## Li$_7$Pb$_2$ in Cmmm, +1.5% uniaxial deformation along [100]
PET-OMat-S (machine-learned potential) results
volume per atom: 18.7 Å^3/atom
observed: unstrained Li7Pb2 (P-3m1): volume = 18.66 Å³/atom (diffraction)